Simulation summary

## GeO2 (C2/m, no. 12), +0.5% uniaxial deformation along [001]
DFT (PBEsol) results
remark: doubtful
directionally averaged hole effective mass (harmonic mean): 3.534 m_0

## CsCl-type FeRh
DFT (LDA) results
electronic DOS in a window of about ±0.2 eV centered on the Fermi energy: 1.296 states/eV per atom
average Fermi velocity: 2.930 10⁵ m/s
electron spin polarization in an energy window around EF: -52.80 %
Hill shear modulus: 77.84 GPa
Young's modulus (Voigt–Reuss–Hill average): 208.7 GPa
single-crystal elastic constant C11: 271.4 GPa
lab value: Young's modulus = 170 GPa (measured Young's modulus)

## TiCuAgF8 (P3m1, no. 156), at p = 4 GPa
PBEsol+DMFT results
max. long-lived d moment (PM state): 0.981 Bohr magnetons
highest instantaneous on-site magnetic moment of the d electrons: 0.994 Bohr magnetons
quasiparticle mass enhancement factor m*/mb: 1.000

## Ni3AuCu2Sn2 (Amm2, no. 38), +3% [001] uniaxial strain, lateral dimensions fixed
DFT (PBEsol) results
electronic DOS in a window of about ±0.2 eV centered on the Fermi energy: 0.573 states/eV per atom
energy difference ΔE with respect to the unstrained lattice: 6.753 meV atom⁻¹
tension-positive uniaxial stress: 5.361 GPa

## BeCdHg4Zn2Te8 (Cm, no. 8), at p = 2 GPa
DFT (r2SCAN) results
V/N: 30.6 Å³/atom

## ScAuAl (P-62c, no. 190), -1.6% biaxial strain parallel to (10-10)
SG4 results
electronic DOS in a window of about ±0.4 eV centered on the Fermi energy: 0.426 states/eV per atom
avg. in-plane stress (+ = tension): -2.955 GPa

## Nb2WSe6 (C2/m, no. 12)
OFR2 results
remark: doubtful
electronic DOS in a window of about ±0.2 eV centered on the Fermi energy: 0.309 states/eV per atom

## RuCoNiSi6 (Imm2), at 6 GPa
DFT (r2SCAN) results
V/N: 13.0 Å³/atom

## MgCdHg4P4 (C2/m, no. 12)
DFT (r2SCAN) results
formation energy from the elements: 0.13 eV/atom

## Cs2CdSnTeSe3 (Cmc21)
r2SCANh results
remark: doubtful: it includes the strain energy of another functional's geometry
configurational energy (Cm ordering taken as zero): -4.445 meV atom⁻¹

## Ca2BiI (R-3m, no. 166)
hybrid DFT (HSE06) results
formation energy from the elements: -1.31 eV/atom

## Zn3N2 (R-3c, no. 167)
PET-OMat-S (machine-learned potential) results
remark: without LO-TO splitting
highest optical phonon frequency at Γ: 506 1/cm

## K2TeAt6 (I4/m, no. 87)
DFT (r2SCAN) results
average electron effective mass: 0.48 m_0

## MgHgCdS3 (P3m1, no. 156)
DFT (PBEsol) results
D_calc: 4.944 g/cc
mean nearest-neighbour distance: 2.491 Å
unit-cell parameter a: 4.104 Å
cell parameter along the c axis: 19.96 Å
average distance from the Cd site to its 4 nearest neighbors: 2.522 Å

## AuSnSb (P3m1, no. 156)
PBEsol+D3(BJ) results
remark: doubtful: it includes the strain energy of another functional's geometry
energy per atom referenced to the P-43m structure: -54.50 meV atom⁻¹

## WMn2AlB4 (Pmmm, no. 47), lattice parameters set to CrMn2AlB4 values
rSCAN results
magnetic moment per atom: 0.36 μB/atom

## Cu5Ge (R32)
MACE-MPA-0 (machine-learned potential) results
V/N: 12.5 Å³/atom

## Ru3Pd3Al5In (Cmm2)
PET-OMAD-S (machine-learned potential) results
Hill shear modulus: 80.62 GPa
Young's modulus (Voigt–Reuss–Hill average): 209.4 GPa
Poisson's ratio (Voigt–Reuss–Hill average): 0.299
longitudinal sound velocity vl (polycrystalline): 5.725 km/s
vt (polycrystal): 3.066 km/s
θD from elastic constants: 422.2 K

## antiperovskite Co3CuN
PET-OMat-S (machine-learned potential) results
remark: without LO-TO splitting
highest optical phonon frequency at Γ: 581 1/cm

## Mg2HgZnTe4 (Pm, no. 6)
AK13 results
directionally averaged hole effective mass (harmonic mean): 0.338 m_0

## Ti5W (P6/mmm, no. 191)
MACE-MPA-0 (machine-learned potential) results
remark: without LO-TO splitting
highest optical phonon frequency at Γ: 229 1/cm

## Hf2ZrSnS8 (P1, no. 1), ordered variant in P1
N12 results
calculated band gap: 0.71 eV

## Ni7Sn (P-6m2)
DFT (r2SCAN) results
magnetic moment per atom: 0.45 μB/atom

## Ta2NbRu3 (P4/mmm), at 10 GPa
DFT (r2SCAN) results
electronic DOS in a window of about ±0.2 eV centered on the Fermi energy: 0.667 states/eV per atom

## Sc3Ag3VSe8 (R-3m, no. 166)
DFT (LDA) results
magnetic moment per atom: 0.08 μB/atom

## β-Ga2Se3 (Cc), +3.6% shear strain between [100] and [010]
hybrid DFT (HSE06) results
calculated band gap: 2.10 eV
lab value: unstrained Ga2Se3 (β, Cc): band gap = 2.04 eV (77 K, indirect, electroabsorption)

## TaS2, two-dimensional crystal
DFT (PBEsol) results
electronic DOS in a window of about ±0.2 eV centered on the Fermi energy: 0.759 states/eV per atom

## TiSSe (Cm, no. 8)
rev-vdW-DF2 results
V/N: 20.4 Å³/atom

## CuSbS (Pmn2_1, no. 31)
MACE-MPA-0 (machine-learned potential) results
K0: 69 GPa

## La2PdPtGa4Al8 (I4/mmm, no. 139)
DFT (PBEsol) results
K0: 98 GPa

## C6H16Ga2Cl4N2 (P-1), on the lattice of C6H16Al2Cl4N2
r2SCAN+D3(BJ) results
directionally averaged hole effective mass (harmonic mean): 2.474 m_0

## Hf2Fe6B (Fm-3m, no. 225)
PET-OMat-S (machine-learned potential) results
Hill shear modulus: 19.96 GPa
Young's modulus (Voigt–Reuss–Hill average): 57.40 GPa
single-crystal elastic constant C11: 157.8 GPa
single-crystal elastic constant C12: 152.2 GPa
single-crystal elastic constant C44: 53.91 GPa
Poisson's ratio (Voigt–Reuss–Hill average): 0.438